Crystal, Symmetry, System, Functional, Calculated band gap [eV], measured
InGaAlN3, "Cmc21, #36", -, HSE06@PBE, 2.58, -
Pb3Hf3Al2C2, "P-4m2, #115", -, r²SCAN, 0.00, -
In3Al3N4P2, Cm, -, GGA-PBEsol, 0.00, -
L10 TiGa, -, -2.4% uniaxial strain along [001], r²SCAN, 0.00, -
t-hafnium oxide, -, "+3% uniaxial strain along [100], other dimensions held", HSE06@PBE, 6.30, HfO2 (phase not stated): band gap = 6.0 eV (gate dielectric)
Ni3Cu3Sn2, "Amm2, #38", -1.5% biaxial strain in the (001) plane, GGA-PBEsol, 0.00, -
SiGe, "P3m1, #156", +2.4% biaxial strain in the (0001) plane, B3PW91, 1.25, "Si0.5Ge0.5 (alloy, amorphous): optical gap = 1.45 eV (film, hydrogenated a-Si,Ge:H, about 50 at.% Ge, glow discharge, Tauc plot)"
Cd2ZnSe3, "I-4m2, #119", -3% biaxial strain in the (001) plane, PBE0@PBE, 2.13, "unstrained Cd2ZnSe3 (alloy, P63mc): band gap = 1.99 eV (295 K, photoluminescence)"
marcasite-type ruthenium diarsenide, -, +0.8% biaxial strain in the (001) plane, HSE06@PBE, 0.95, "unstrained RuAs2 (Pnnm): band gap = 0.69 eV (powder, temperature-dependent resistivity)"
Ruddlesden–Popper Li2La2Ti3O10, -, -, r²SCAN, 2.63, band gap = 3.64 eV (powder)
Cr3Nb2WN6, "Cmmm, #65", on the lattice of Ti3Nb2WN6, GGA-PBEsol, 0.00, -
Cr3CN2, "Immm, #71", -, GGA-PBEsol, 0.00, -
WSSe, -, atomically thin sheet, GGA-PBE, 1.82, -
Pb2SeTe, P4mm, +1% uniaxial strain along [001], HSE06@PBE, 0.81, "unstrained PbSe0.5Te0.5 (alloy, Fm-3m): band gap = 0.3 eV (300 K, optical gap)"
PtPd, "R-3m, #166", -, GGA-PBE, 0.00, -
Sc4AlN5, "Immm, #71", +2.4% biaxial strain in the (010) plane, GGA-PBE, 0.17, -